| Compound | Space group | Case | Functional | Remark | Result | measured |
|---|---|---|---|---|---|---|
| MgBeZn2S4 | R3m | - | PET-MAD-S 1.6 (machine-learned potential) | - | V/N 19 Å³ per atom | - |
| rhombohedral PbNi3SnS2 | R-3m, No. 166 | -1.2% biaxial strain in the (0001) plane | RPBE | - | V/N 18 Å³ per atom | - |
| LaYRu6Sn4 | P6/mmm | - | vdW-DF2 | - | V/N 22 Å³ per atom | - |
| Ru | Fm-3m | - | GGA-PBE | - | bulk modulus 309 GPa | Ru (P63/mmc): bulk modulus = 320.8 GPa (300 K) |
| cubic stannous fluoride | Fm-3m, No. 225 | - | DFT-LDA | - | lowest zone-centre optic mode frequency (negative when imaginary) 38.33 cm^-1; ε∞ (isotropic average) 3.934; orientationally averaged refractive index in the long-wavelength limit 1.984; optical birefringence (extraordinary minus ordinary) 0.000 | - |
| trigonal TaSiC2 | P3m1, No. 156 | - | GGA-PBE | - | V/N 12 Å³ per atom | - |
| monoclinic ordered Sn0.75Si0.25O2 | C2/m, No. 12 | - | GGA-PBEsol | - | V/N 11 Å³ per atom | - |
| tetragonal Cd4SnS3Te2 | I4mm, No. 107 | - | PET-OMat-S (machine-learned potential) | - | ΔEf -0.4 eV/atom | - |
| WC-type MoN | P-6m2 | - | SevenNet-0 (machine-learned potential) | - | single-crystal elastic constant C44 101.7 GPa; isotropic Poisson ratio (VRH) 0.359; isotropic aggregate VP 7.235 km/s; polycrystalline transverse sound velocity 3.396 km/s; elastic Debye temperature θD 523.7 K | - |
| rhombohedral BaAl2TiO6 | R32, No. 155 | - | MACE-MPA-0 (machine-learned potential) | - | lowest zone-centre optic mode frequency (negative when imaginary) -340.6 cm^-1 | - |
| trigonal ZnAl2CGe | P3m1, No. 156 | - | TPSS | - | DOS within ~0.2 eV of EF 0.425 states/eV per atom | - |
| rhombohedral MnP2FeO6 | R3, No. 146 | -1.5% biaxial strain in the (0001) plane | r²SCAN | - | net spin moment 0.1 μB per atom | - |
| tetragonal CrNb2N3 | I4/mmm, No. 139 | - | GGA-PBE | not the ground state | crystal density 7.537 g/cm3; average nearest-neighbour interatomic distance 2.110 Å; a-axis lattice constant 3.071 Å; cell parameter along the c axis 13.07 Å; mean Cr-site bond distance (CN = 6) 2.129 Å | - |
| hexagonal AlBN2 | P-6m2, No. 187 | at 6 GPa | rVV10 | - | computed energy gap 2.0 eV | - |
| trigonal HfMo3N4 | P-3m1, No. 164 | - | SevenNet-0 (machine-learned potential) | - | V/N 11 Å³ per atom | - |
| lead iodide | - | two-dimensional (2D) nanosheet, -1% biaxial strain in its plane | PBE+D3(BJ) | without LO-TO splitting | top zone-centre optical mode 129 cm^-1 | - |
| trigonal Co2NiSi6 | P-3m1, No. 164 | +2.4% biaxial strain in the (11-20) plane | GFN1-xTB (tight binding) | - | E_strained − E_unstrained 7.963 meV/atom; direction-averaged in-plane stress σip (positive for tension) 3.533 GPa | - |
| hexagonal boron nitride | - | - | DFT-LDA | - | arithmetic mean of the Voigt and Reuss shear moduli 95.09 GPa; aggregate Young's modulus Y (VRH) 232.1 GPa; single-crystal elastic constant C11 904.0 GPa; single-crystal elastic constant C12 206.9 GPa; single-crystal elastic constant C13 -2.39 GPa | Young's modulus = 33.78 GPa (hexagonal, ceramic, 298 K, hot-pressed, perpendicular to pressing), C11 = 830 GPa (hexagonal, highly oriented pyrolytic), C12 = 150 GPa (hexagonal); BN (cubic, F-43m): shear modulus = 409 GPa |
| hexagonal ReMoTe4 | P-6m2, No. 187 | - | r2SCAN+rVV10 | - | DOS within ~0.2 eV of EF 0.594 states/eV per atom | - |
| AgPdMn2As2 | P-4m2 | - | GGA-PBEsol | not the ground state | V/N 16 Å³ per atom | - |
| cubic cesium lead bromide | Pm-3m, No. 221 | +0.8% uniaxial strain along [111] | r²SCAN | - | a-axis lattice constant 5.947 Å; crystal density 4.578 g/cm3; average nearest-neighbour interatomic distance 3.217 Å; d_min(Pb–first shell) 2.974 Å; maximum first-shell Pb–neighbour separation r_max 2.974 Å; average transverse strain -0.316 % | unstrained CsPbBr3 (cubic perovskite, Pm-3m): a = 5.874 Å; unstrained CsPbBr3 (orthorhombic, Pnma): density = 4.87 g/cm³ (300 K) |
| ZrCoCuAs | I41/amd | - | GGA-PBE | - | net spin moment 0.3 μB per atom | - |
| HfRhGe | P-62m | at 8 GPa | GGA-PBEsol | - | V/N 15 Å³ per atom | - |
| cubic zirconium disulfide | Fm-3m, No. 225 | - | GGA-PBEsol | - | V/N 20 Å³ per atom | - |
| orthorhombic Ti4V3MoN4 | Pmm2, No. 25 | +3% biaxial strain in the (010) plane | PET-MAD-S 1.6 (machine-learned potential) | - | E_strained − E_unstrained 28.68 meV/atom; direction-averaged in-plane stress σip (positive for tension) 12.38 GPa | - |
| tetragonal V3PdHg8 | P4/mmm, No. 123 | - | GGA-PBE | - | V/N 20 Å³ per atom | - |
| tetragonal lanthanum aluminum germanide | I41md, No. 109 | - | GGA-PBE | - | ΔEf -0.7 eV/atom | - |
| trigonal lanthanum lutetium oxide | P3m1, No. 156 | +1.6% uniaxial strain along [0001] | AM05 | - | V/N 14 Å³ per atom | - |
| tetragonal ordered In0.5Al0.5P | P-4m2, No. 115 | - | GGA-PBE | - | V/N 23 Å³ per atom | - |
| orthorhombic ordered Ge0.25Sn0.75C | Pmm2, No. 25 | - | DFT-LDA | - | ΔEf 0.8 eV/atom | - |
| tetragonal ordered Ba0.5Sr0.5TiO3 | P4/mmm, No. 123 | +0.8% uniaxial strain along [001] | SCAN | - | computed energy gap 2.1 eV | Ba0.5Sr0.5TiO3 (alloy, Pm-3m): band gap = 3.46 eV (film, optical absorption edge) |
| rhombohedral ordered NaTa0.5Nb0.5O3 | R3, No. 146 | -2% biaxial strain in the (0001) plane | GGA-PBE | - | relative change in the (0001) interplanar spacing 1.224 % | - |